DFT results

CuPdHfSi₂ (space group I4̄m2, tetragonal) by r²SCAN => formation energy -0.60 eV per atom
Dion–Jacobson phase Nb₃Sr₂CsO₁₀ by r²SCAN (remark: without LO-TO splitting) => maximum zone-center phonon frequency (no LO-TO splitting) 944 cm^-1
Mg2ZnO3 (space group Immm) by HSE06 => computed energy band gap 4.73 eV
Mg2Al2Se3Te2 (space group P-3m1) by DD-r2SCANH => computed smallest direct gap 3.558 eV
Zn₂Be₂SeTe₃ (space group Cm, monoclinic) by PET-MAD-S 1.6 (machine-learned potential) => average volume per atom 24.0 Å^3/atom
SnRh₂Y (space group I4/mmm, tetragonal) by r²SCAN => lattice parameter along the a axis 4.498 Å, lattice constant c 7.118 Å, ρ_calc 9.534 g/cm³, mean nearest-neighbour distance 2.868 Å
FeC2N2S2 (space group C2/m) by HSE06 (remark: not the ground state) => computed energy band gap 2.57 eV [experiment: band gap = 3.2 eV (powder, diffuse reflectance)]
hcp cobalt metal (space group P6₃/mmc, hexagonal), +1% uniaxial strain along [1-100] by PBEsol => N(E) within ~0.2 eV of EF 0.845 states/eV per atom, spin polarization near EF -61.70 %, maximum atom-resolved spin moment 1.634 μB, total energy per atom referenced to zero strain 0.974 meV/atom, uniaxial stress (tension positive) 3.054 GPa [experiment: unstrained Co (P63/mmc): ordered moment = 1.71 μB (powder, for Co)]
PtCuSb (space group F4̄3m, cubic) by rSCAN => average volume per atom 18.9 Å^3/atom
Pd₂AuAgSr₂Si₄ (space group C222, orthorhombic) by r²SCAN => N(E) within ~0.2 eV of EF 0.382 states/eV per atom
PtSnMoS₆ (space group Cm, monoclinic) by r2SCAN+rVV10 (remark: without LO-TO splitting) => maximum zone-center phonon frequency (no LO-TO splitting) 366 cm^-1
Sr₄S₃Se (space group P4/mmm, tetragonal), at 0.5 GPa by HSE06 => computed energy band gap 3.27 eV
Na2CdThTe4 (space group P2/m) by DSH => computed energy band gap 1.77 eV
Sn₂Pb₂S₃Se (space group R3̄m, rhombohedral), -1.5% uniaxial strain along [0001] by PBEsol (remark: without LO-TO splitting) => maximum zone-center phonon frequency (no LO-TO splitting) 230 cm^-1
BaPt3 (space group R-3m), -4.5% uniaxial strain along [11-20] by HSE12 (remark: without LO-TO splitting) => maximum zone-center phonon frequency (no LO-TO splitting) 201 cm^-1
TaIrCu4 (space group F-43m) by TM => formation energy -0.15 eV per atom